Computed values

Cu2InS3 (Cm) was studied in PET-OMat-S (machine-learned potential), where its volume equals 20.3 Å³/atom.
In incorporated on the Bi sublattice (site 2 of 3) in Bi3Te2Se (P-3m1) (1 in 18) was studied in HISS, where its theoretical gap between filled and empty levels equals 0.037 eV.
Ru2TaVO8 (Imm2) was studied in HSE06 (remark: doubtful), where its theoretical band gap equals 0.32 eV.
Within r²SCAN+SOC, Si incorporated on the Ga sublattice in Hf3GaN2 (P63/mmc) (12.5% Si) is found to have a density of states within about 0.4 eV of the Fermi level of 0.311 states/eV per atom.
the VCr (010) surface (Imma) (8.1 Å film) was studied in rMGGAC, where its density of states within about 0.2 eV of the Fermi level equals 1.012 states/eV per atom.
Within DD-r²SCANH, Se incorporated on the Mg sublattice in MgO (magnesium oxide) (Fm-3m) (1 in 27) (remark: doubtful) is found to have a theoretical widest gap near the Fermi level of 4.185 eV. As measured, undoped MgO (Fm-3m) has a band gap of 7.77 eV (reflectance).
Within HSEsol, the Ir3CoSi2 (110) surface (Pmc21) (10.4 Å film) (remark: doubtful: the run may have ended in a false, metastable or unconverged electronic or spin state) is found to have a net magnetic moment of 0.32 μB/atom.
Within r²SCAN+SOC, the ScPdSi (11-20) surface (P-6m2) (6.3 Å film) (remark: doubtful: the cells may differ in a second way, such as a distortion that only some of them made, so their differences needn't come from the stated change) is found to have a surface energy of 1.70 J/m2.